Compound & Space group & Theory & Result & expt. \\
\hline
orthorhombic Ce$_2$RuN$_3$ & Immm & DFT-r2SCAN & E$_f$ -1.31 eV per atom & - \\
trigonal ScAlCO & P$\bar{3}$m1 & r2SCAN, of the electrons alone, at long wavelengths & optical index n 2.780; birefringence Δn 0.472 & - \\
tetragonal BaCdSiTe$_4$ & I$\bar{4}$ & r2SCAN+rVV10 & calculated energy gap 0.73 eV & - \\
cubic BiTe & Fm$\bar{3}$m & r2SCAN+rVV10 & mean atomic volume 33.2 Å^3/atom & volume 33.85 Å³/atom (diffraction) \\
rhombohedral Ca$_2$HfZrN$_4$ & R$\bar{3}$m & DD-r2SCANH with spin-orbit coupling & offset of the lowest direct gap above the band gap computed with DD-r²SCANH 0.74 eV & - \\
Na$_2$MgSi$_5$O$_{12}$ clinopyroxene & - & Boltzmann equation in r2SCAN & coherence fraction κ$_C$/(κ$_P$ + κ$_C$) at room temperature from r2SCAN BTE calculations 13 %; κ$_l$,avg at room temperature (r²SCAN) 5.62 W m-1 K-1; ratio of largest to smallest principal lattice thermal conductivity at room temperature from the phonon Boltzmann equation at the r²SCAN level 1.71; worst-direction phonon thermal conductivity k$_{ph}$ at room temperature (Boltzmann transport, r2SCAN) 4.41 W m-1 K-1; mean relative spectral width of the phonon modes at room temperature from Boltzmann transport theory at the r²SCAN level 1.4 % & - \\
orthorhombic Tl$_2$GeI$_4$ & Pbam & r2SCAN+rVV10 & total magnetic moment per atom 0.00 μB/atom & - \\
trigonal ScBe$_2$P$_2$ & P$\bar{3}$m1 & DFT-r2SCAN & hyperbolic bandwidth 0.70 eV; CIE 1976 a,b chroma 5; perceptual lightness L* 65; red–green coordinate a* 1; b* -5; minimum plasma frequency over polarization directions 2.50 eV & - \\